First-principles data

1. NaHS (P21/m, #11), [001], [010] shear strain component = +3.6%: GGA-PBE theoretical energy band gap 3.24 eV
2. CdZnS2 (P3m1): GGA-PBEsol theoretical energy band gap 1.32 eV
3. Ga6P5As (P3m1, #156): HSE06@PBE theoretical energy band gap 2.05 eV
4. MgZnSe2 (Cm): r²SCAN theoretical energy band gap 2.60 eV
5. vacancy-ordered double perovskite PtCs2Cl6 (Fm-3m, #225), biaxial ε∥ = -0.75%, (001) plane: WC theoretical energy band gap 1.94 eV [observed: unstrained PtCs2Cl6 (Fm-3m): optical gap 2.16 eV (powder)]
6. antifluorite Rb2S (Fm-3m): GW (G0W0@PBEsol) theoretical energy band gap 3.59 eV
7. ZrHfN2Br2, atomically thin sheet, +3% in-plane uniaxial strain perpendicular to the shortest lattice vector: r²SCAN theoretical energy band gap 2.13 eV
8. Nb2Pb2O7 (Fd-3m, #227), biaxial ε∥ = -2.4%, (001) plane: GGA-PBE theoretical energy band gap 0.99 eV
9. BiSbGa2Te6, atomically thin sheet, both in-plane lattice constants changed by +6%: GGA-PBE theoretical energy band gap 0.38 eV
10. 30R-ZnS, relaxed from R3m polymorph 1: GGA-PBEsol theoretical energy band gap 2.10 eV [observed: ZnS (β, zincblende, F-43m): band gap 3.84 eV]
11. Ru2MoTi (P4/mmm, #123), uniaxial strain ∥ [001]: +3%, transverse dimensions constant: AM05 theoretical energy band gap 0.00 eV
12. Al4NP3 (R3m, #160): HSE03 theoretical energy band gap 0.98 eV
13. TaNaO3 (R-3, #148): HSE06@PBE theoretical energy band gap 6.51 eV [observed: TaNaO3 (perovskite, Pnma): band gap 4.0 eV (powder, solid-state synthesis at 850 °C)]
14. ZrTiO4 (I-4m2), -0.8% biaxial strain in the (001) plane: r²SCAN theoretical energy band gap 2.66 eV [observed: unstrained ZrTiO4 (alloy, Pbcn): band gap 3.65 eV (diffuse reflectance at room temperature)]
15. h-BN (P63/mmc), +3.6% uniaxial strain along [1-100], other dimensions held: GW (G0W0@PBE) theoretical energy band gap 4.84 eV [observed: unstrained BN (hexagonal, P63/mmc): band gap 6.4 eV (approximate)]
16. PdSb3 (Im-3, #204): HSEsol theoretical energy band gap 0.00 eV
17. AlB3N3As (Imm2, #44): HSE06@PBE theoretical energy band gap 1.73 eV
18. orthorhombic NbKO3, starting from the Pm structure: GW (G0W0@PBE) theoretical energy band gap 3.50 eV
19. Sn3Cd3Zn2O8 (P4mm, #99), 4 GPa: r2SCAN+rVV10 theoretical energy band gap 0.00 eV
20. CrLaKO3 (C2, #5), biaxial ε∥ = +1.6%, (001) plane: GGA-PBEsol (remark: doubtful: the gap is so narrow that the bands may be crossed or inverted) theoretical energy band gap 0.14 eV
21. anti-K2NiF4-type Sr4Sb2O, [100], [001] shear strain component = +6.75%: vdW-DF2 theoretical energy band gap 1.16 eV
22. GaIn3As2Sb2 (Cm, #8), biaxial ε∥ = +2.4%, (010) plane: SCAN theoretical energy band gap 0.00 eV
23. PbRbI2Br (P4/mmm, #123), 1 GPa: GGA-PBE theoretical energy band gap 1.31 eV
24. InScO3 (R3c, #161), constrained to the ScBiO3 lattice: GGA-PBE theoretical energy band gap 2.06 eV